Simulation summary

[DFT (r2SCAN)] MnV2O4 [Fd-3m, cubic]: theoretical band gap = 0.3 eV
[r2SCAN's gap plus its shift to 300 K, by r2SCAN's harmonic phonons, and in part a learned potential's expansion of a structure that it relaxed and DFT didn't] zircon-type YAsO4 [I4_1/amd, tetragonal], r²SCAN-relaxed geometry: theoretical band gap = 4.1 eV
[PBE0] CdSb-type ZnSb: theoretical band gap = 1.1 eV [experimental value: band gap 0.5 eV]
[DD-RSH-CAM with spin-orbit coupling] NbI5 [P-1], on the r2SCAN+rVV10 structure: theoretical band gap = 1.2 eV [experimental value: NbI5 (phase not stated): band gap 1.0 eV]
[r2SCAN0] Pb2VO2(SeO3)2Cl [P2_1, monoclinic]: theoretical band gap = 3.5 eV [experimental value: Pb2VO2(SeO3)2Cl (monoclinic): band gap 2.41 eV]
[HSE06 with spin-orbit coupling] AuTeI [P2_1/c, monoclinic], structure relaxed with r2SCAN+rVV10: theoretical band gap = 1.1 eV [experimental value: optical gap 0.9 eV (approximate value, spectral reflectance)]
[r2SCAN+D4] Ce6Si4S17 [P-1, triclinic]: theoretical band gap = 0.6 eV [experimental value: band gap 2.56 eV (triclinic)]
[hybrid DFT (HSE06)] tetragonal CsAuBr3 perovskite [I4/mmm, tetragonal], structure relaxed with r2SCAN+rVV10: theoretical band gap = 0.7 eV [experimental value: band gap 1.6 eV]